formula; symmetry; case; method; result; lab value
ordered Ga0.75Al0.25N; P-43m, cubic; +1.6% equibiaxial strain in (001); GW (G₀W₀@PBE); computed smallest direct gap 3.416 eV; Ga0.75Al0.25N (alloy, P63mc): band gap = 3.95 eV (film, 106 nm, 300 K, spectroscopic ellipsometry)
ordered Hf0.25Ti0.75Si; Pm, monoclinic; +2% [010] uniaxial strain; DFT (PBE); computed band gap 0.0 eV; -